Computed values

monoclinic Al6 Co2 Rh1 Ru3 [Cm, #8] (-2.4% (001) biaxial strain) was studied in GGA-PBEsol (remark: doubtful), where its electronic DOS in a window of about ±0.4 eV centered on the Fermi energy equals 0.455 states/eV per atom. trigonal O9 Pb2 Sn1 Zr3 [P-3m1, #164] was studied in GGA-PBEsol, where its average electron effective mass equals 0.29 m0. Within rev-vdW-DF2, monoclinic ordered GeSe0.75Te0.25 [Pm, #6] is found to have a volume per atom of 25 Å3/atom. Measurements on Co1 Pt1 (P4/mmm) find an ordered moment of 1.7 μB (for Co, on a powder). tetragonal Co1 Pt1 [P4/mmm, #123] (in the PdPt lattice) was studied in MS2, where its electronic DOS in a window of about ±0.2 eV centered on the Fermi energy equals 0.732 states/eV per atom, its average vF equals 5.000 10⁵ m/s, its spin polarisation near the Fermi level equals -43.75 % and its maximum local spin moment equals 2.130 μB. orthorhombic C1 Si7 [Amm2, #38] (uniaxial strain ∥ [010]: +1%, transverse dimensions constant) was studied in GGA-PBE, where its calculated VBM–CBM gap equals 0.0 eV. tetragonal In1 La4 Pb4 Sn1 [P4/m, #83] was studied in GGA-PBE, where its volumetric mass density equals 8.267 g cm⁻³, its avg. NN distance rNN equals 3.187 Å, its lattice parameter along the a axis equals 8.299 Å, its unit cell dimension c equals 4.719 Å and its average first-shell bond length around the Pb site equals 3.061 Å. orthorhombic H1 O1 Rb1 [Cmcm, #63] (+2% (001) biaxial strain) was studied in GGA-PBE (remark: doubtful), where its minimum optical phonon frequency ω_min at the Γ point (imaginary modes negative) equals -88.81 cm^-1. Measurements on unstrained SrBi2Ta2O9 (I4/mmm) find a volume of 13.85 Å³/atom (diffraction). Within GGA-PBEsol, SrBi2Ta2O9 [I4/mmm] (-1% biaxial strain in the (001) plane) is found to have a volume per atom of 13 Å3/atom.